- Ba2VInAl2S8 (P-42m, tetragonal), lattice fixed to that of Sr2VInAl2S8: r2SCAN+rVV10 maximum local spin moment 1.764 μ_B
- Mg2MnN3 (P-1, triclinic), uniaxially strained by -3% along [001], zero transverse strain: DFT-HSE06 maximum local spin moment 1.655 μ_B
- TiNiCl6 (P-31m, trigonal): r2SCAN+rVV10 maximum local spin moment 1.519 μ_B
- CuMoO4 (P2/c, monoclinic): DFT-HSE06 maximum local spin moment 0.782 μ_B
- FeNb2S6 (Cc, monoclinic): HISS maximum local spin moment 2.308 μ_B
- BaReF6 (R-3): vdW-DF maximum local spin moment 2.213 μ_B
- CrMg3 (I4/mmm): DFT-r2SCAN (remark: doubtful: differences from other cells or methods may come from unequal k-meshes, smearings or other settings) maximum local spin moment 4.223 μ_B
- Mn2Mo3Pt2Ni3 (P4/mmm), -2% biaxial strain in the (110) plane: DFT-PBEsol (remark: doubtful: a reported test of magnetic order or of stability may not show what is said of it) maximum local spin moment 3.238 μ_B
- Sr2Cu2CoO2Se2 (I4/mmm, tetragonal): DFT-HSE06 maximum local spin moment 2.447 μ_B
- layered LiCrO2 (R-3m, rhombohedral), FM spin arrangement: DFT-r2SCAN maximum local spin moment 2.865 μ_B; vs lab value: LiCrO2 (R-3m): ordered moment 2.68 μB (for Cr, give or take 0.13)
- Ba2CoZnO2S2 (P3m1, trigonal), lattice fixed to that of Sr2CoZnO2S2: DFT-HSE06 maximum local spin moment 2.564 μ_B, optical transition energy (median) 8.559 eV
- UHf2O6 (C2/m, monoclinic): DFT-r2SCAN maximum local spin moment 1.999 μ_B
- CmS2 (P21/m, monoclinic), uniaxially strained by +1.6% along [001]: MS1 maximum local spin moment 6.750 μ_B
- CsErCdTe3 (Cmcm), +1.5% uniaxial strain along [001], other dimensions held: DFT-r2SCAN maximum local spin moment 2.840 μ_B
- Mn2PbAl (P4/mmm, tetragonal): optB86b-vdW (remark: doubtful: the cells may differ in a second way, such as a distortion that only some of them made, so their differences needn't come from the stated change) maximum local spin moment 2.940 μ_B
- Magnéli phase V9O17, (001) biaxial strain, ε = +1.5%: DFT-HSE06 (remark: doubtful: the cells may differ in a second way, such as a distortion that only some of them made, so their differences needn't come from the stated change) maximum local spin moment 1.421 μ_B
- SrMnCl4 (P2/m, monoclinic), lattice fixed to that of CaMnCl4: MGGAC maximum local spin moment 4.584 μ_B
- Na3Mn2BiO6 (C2/m, monoclinic), P = 5 GPa: PBEsol+U maximum local spin moment 3.663 μ_B
- K2NiCl5 (I4mm, tetragonal), lattice fixed to that of Rb2NiCl5: mBJ maximum local spin moment 1.181 μ_B
- NaUO3 (Pm-3m, cubic): r2SCANh maximum local spin moment 0.869 μ_B; vs lab value: NaUO3 (Pnma): ordered moment 0.2 μB (for U, low-temperature neutron powder diffraction)
- NiGaF5 (Immm, orthorhombic): DFT-HSE06 maximum local spin moment 1.830 μ_B
- Fe3GaCd2 (P4/mmm, tetragonal): DFT-PBEsol (remark: doubtful: the cells may differ in a second way, such as a distortion that only some of them made, so their differences needn't come from the stated change) maximum local spin moment 2.544 μ_B, spin-orbit-induced magnetic anisotropy energy (positive for an easy axis) 0.003 meV/atom, magnetocrystalline anisotropy energy per unit volume (positive values favor an easy axis) 0.029 MJ/m³, orbital contribution to the magnetic moment of the most magnetic element 0.078 μ_B
- Cs2NaMnH6 (P-3m1, trigonal), parallel spins: WC maximum local spin moment 2.055 μ_B
- VSe (Cmcm, orthorhombic): WC maximum local spin moment 2.036 μ_B